| Compound | Space group | Case | Functional | Remark | Result | lab value |
|---|---|---|---|---|---|---|
| HfTiC2 | #123 | - | AM05 | - | density of electronic states g(E) within roughly 0.4 eV on either side of the Fermi level 0.154 states/eV per atom | - |
| GST124 | #160 | isolated sheet, 1 layer | optB88-vdW | - | E_form -0.06 eV/atom | - |
| HfSSe | #164 | S-site I (IS), 1 in 8 | r²SCAN+D3(BJ) | doubtful: the moment doesn't fit the electron count, so bands are partly filled on this k-mesh | total spin moment m_s of the cell 0.558 Bohr magnetons; maximum local spin moment 0.103 Bohr magnetons | - |
| Ti2NbAl9 | #12 | neutral Al vacancy (VAl) (site 5 of 5), 36-atom cell, from the pure elements | PET-OMat-S (machine-learned potential) | - | defect formation energy 2.24 eV | - |
| YAgSe2 | #156 | - | LDA | - | orientationally averaged effective hole mass (harmonic average) 0.359 mₑ; G_H 16.68 GPa; isotropic Young's modulus in the Voigt–Reuss–Hill (VRH) scheme 46.35 GPa; elastic stiffness constant C11 105.8 GPa; elastic stiffness constant C12 54.75 GPa | - |
| alpha-silicon nitride | #159 | - | PBE0 | - | theoretical max. energy gap near E_F 6.891 eV; theoretical HOMO-LUMO gap 6.891 eV | optical gap = 5.6 eV (powder, diffuse reflectance edge) |
| (001) YSc2N3 surface | #63 | 7.0 Å film | B3LYP | - | theoretical band gap 1.80 eV | - |
| Zr4GeSb7 | Pm | - | PBEsol | - | density of electronic states g(E) within roughly 0.4 eV on either side of the Fermi level 0.301 states/eV per atom | - |
| selenium dioxide | #26 | - | LDA | - | theoretical max. energy gap near E_F 3.424 eV; theoretical HOMO-LUMO gap 3.424 eV | - |
| tungsten phosphide | #109 | - | WC | - | density of electronic states g(E) within roughly 0.2 eV on either side of the Fermi level 0.528 states/eV per atom; ⟨v_F⟩ 4.801 10⁵ m/s | - |
| HfSnS4 | #156 | - | PBE+D3(BJ) | - | unit-cell parameter a 3.635 angstrom; unit-cell edge length c 11.67 angstrom | - |
| ferroelectric LiTaO3 | R3c | Ti substituting for Ta, 1 in 8 | PBE | doubtful | total spin moment m_s of the cell 1 Bohr magnetons; maximum local spin moment 0.143 Bohr magnetons | - |
| Cs4PF | #31 | - | PBE | doubtful | density of electronic states g(E) within roughly 0.4 eV on either side of the Fermi level 0.330 states/eV per atom | - |
| BaCdAsF | P4/nmm | (100) surface, 8.8 Å film | PBEsol | - | electron affinity χ 2.59 eV | - |
| ScAl3O6 | #164 | neutral Sc on the Al site (ScAl) (5-fold site), 40-atom cell | B3LYP | - | theoretical max. energy gap near E_F 6.342 eV; theoretical HOMO-LUMO gap 6.342 eV | - |
| In2BrI | #38 | isolated sheet, 1 layer | LDA | doubtful | electron affinity χ 2.78 eV | - |